First-principles data

CdPtY2 (Fm-3m) was studied in DFT-LDA (remark: without LO-TO splitting), where its highest optical phonon frequency at Γ equals 166 cm-1.
Within DFT (PBEsol), TaHfSi2CGe3 (Cm) (remark: without LO-TO splitting) is found to have a highest optical phonon frequency at Γ of 814 cm-1.
NbHf2C3 (P-3m1) (+0.8% [0001] uniaxial strain) was studied in r2SCAN meta-GGA (remark: without LO-TO splitting), where its highest optical phonon frequency at Γ equals 645 cm-1.
Within r2SCAN meta-GGA, InGa2Sb3 (I-4m2) (at 3 GPa) (remark: without LO-TO splitting) is found to have a highest optical phonon frequency at Γ of 228 cm-1.
Sc5LuN6 (P-3m1) was studied in DFT (PBEsol) (remark: without LO-TO splitting), where its highest optical phonon frequency at Γ equals 637 cm-1.
TiCo2ZnGe2 (P-3m1) was studied in DFT (PBEsol) (remark: without LO-TO splitting), where its highest optical phonon frequency at Γ equals 289 cm-1.
BiInO4 (Cmmm) (under biaxial strain of +1.5% in the (001) plane, other dimensions fixed) was studied in SevenNet-l3i5 (machine-learned potential) (remark: without LO-TO splitting), where its highest optical phonon frequency at Γ equals 575 cm-1.
Within r2SCAN meta-GGA, Sn2VTa (I4mm) (at a pressure of 2 GPa) (remark: without LO-TO splitting) is found to have a highest optical phonon frequency at Γ of 228 cm-1.
In experiments on CuGaO2 (rhombohedral delafossite, R-3m), the highest zone-centre phonon is 729 cm⁻¹ (Raman spectroscopy). Within DFT (PBEsol), copper gallium oxide (I-42d) (remark: without LO-TO splitting) is found to have a highest optical phonon frequency at Γ of 645 cm-1.
Within DFT (PBEsol), V2MoC2 (R-3m) (lattice parameters set to ZrV2C2 values) (remark: without LO-TO splitting) is found to have a highest optical phonon frequency at Γ of 589 cm-1.
Experiment gives Sn (beta-Sn, body-centred tetragonal, I41/amd) a highest zone-centre phonon of 125.1 cm⁻¹ (300 K, Raman scattering). Within DFT (PBEsol), Sn (C2/m) (remark: without LO-TO splitting) is found to have a highest optical phonon frequency at Γ of 197 cm-1.
Within DFT-LDA, SnRb2BrI3 (Immm) (remark: without LO-TO splitting) is found to have a highest optical phonon frequency at Γ of 128 cm-1.
Within r2SCAN meta-GGA, Ru2Ge (Fm-3m) (remark: without LO-TO splitting) is found to have a highest optical phonon frequency at Γ of 277 cm-1.
Within r2SCAN meta-GGA, Ba3SiSe5 (I4/mcm) (remark: without LO-TO splitting) is found to have a highest optical phonon frequency at Γ of 440 cm-1.
Within DFT (PBEsol), K2BaSnI6 (R3) (-0.8% uniaxial strain along [11-20]) (remark: without LO-TO splitting) is found to have a highest optical phonon frequency at Γ of 109 cm-1.
As measured, CrSiTe3 (R-3) has a highest zone-centre phonon of 518 cm⁻¹ (at a low temperature, by Raman spectroscopy, on a single crystal). CrSiTe3 (R-3) (+2.4% uniaxial strain along [1-100]) was studied in PET-OMat-S+D3(BJ) (machine-learned potential) (remark: without LO-TO splitting), where its highest optical phonon frequency at Γ equals 499 cm-1.
Within DFT (PBEsol), Zn2Au2Pd (R-3m) (at a pressure of 6 GPa) (remark: without LO-TO splitting) is found to have a highest optical phonon frequency at Γ of 199 cm-1.
Within PET-MAD-S 1.6 (machine-learned potential), Ag2CaBaAs2 (P-3m1) (+2% isotropic strain within the (11-20) plane) (remark: without LO-TO splitting) is found to have a highest optical phonon frequency at Γ of 189 cm-1.
SnO (Pca21) (at 6 GPa) was studied in DFT-LDA (remark: without LO-TO splitting), where its highest optical phonon frequency at Γ equals 493 cm-1.
Within DFT (PBEsol), AlTiSc2O (P4/mmm) (remark: without LO-TO splitting) is found to have a highest optical phonon frequency at Γ of 571 cm-1.
Within r2SCAN meta-GGA, ordered In0.25Ga0.75P (P3m1) (under biaxial strain of -3.6% in the (10-10) plane, other dimensions fixed) (remark: without LO-TO splitting) is found to have a highest optical phonon frequency at Γ of 423 cm-1.
Within DFT (PBEsol), Pb5SnS5Se (P3m1) (+3.6% biaxial strain in the (0001) plane, other dimensions held) (remark: without LO-TO splitting) is found to have a highest optical phonon frequency at Γ of 212 cm-1.
Sn3SSe2 (C2/m) was studied in PET-OMat-S (machine-learned potential) (remark: without LO-TO splitting), where its highest optical phonon frequency at Γ equals 190 cm-1.
AuPdTi2 (Fm-3m) was studied in HSE06 hybrid DFT (remark: without LO-TO splitting), where its highest optical phonon frequency at Γ equals 207 cm-1.
HgZnSeTe (P3m1) (-3% isotropic strain within the (001) plane) was studied in DFT (PBEsol) (remark: without LO-TO splitting), where its highest optical phonon frequency at Γ equals 218 cm-1.
Within DFT-LDA, BiZnBr (Cmcm) (lattice parameters set to ZnBiI values) (remark: without LO-TO splitting) is found to have a highest optical phonon frequency at Γ of 197 cm-1.
Within DFT (PBEsol), MoNbVP3 (R3) (under biaxial strain of +1.6% in the (0001) plane, other dimensions fixed) (remark: without LO-TO splitting) is found to have a highest optical phonon frequency at Γ of 404 cm-1.
Within DFT (PBEsol), In2GaAlP4 (P3m1) (remark: without LO-TO splitting) is found to have a highest optical phonon frequency at Γ of 432 cm-1.
Within r2SCAN meta-GGA, HgMgBe2Se4 (I-4) (remark: without LO-TO splitting) is found to have a highest optical phonon frequency at Γ of 496 cm-1.
In experiments on unstrained CuAlS2 (I-42d), the highest zone-centre phonon is 446 cm⁻¹ (single crystal, 300 K, Raman scattering). chalcopyrite copper aluminum disulfide (I-42d) (+1.5% isotropic strain within the (110) plane) was studied in PET-OMAD-S (machine-learned potential) (remark: without LO-TO splitting), where its highest optical phonon frequency at Γ equals 421 cm-1.
CoFeCrSi (F-43m) was studied in DFT (PBEsol) (remark: without LO-TO splitting), where its highest optical phonon frequency at Γ equals 349 cm-1.
BaHgSn (P-6m2) was studied in r2SCAN meta-GGA (remark: without LO-TO splitting), where its highest optical phonon frequency at Γ equals 139 cm-1.